Simulation summary

We ran LDA on cubic FeO (Fm3̄m) and found that its average v_F is 3.094 10⁵ m/s and its maximum site-projected spin moment is 3.358 μB. Experimentally, it has an ordered moment of 4.03 μB (for Fe, for the composition Fe₀.₉₉O, at 8 K, by neutron diffraction, on a powder).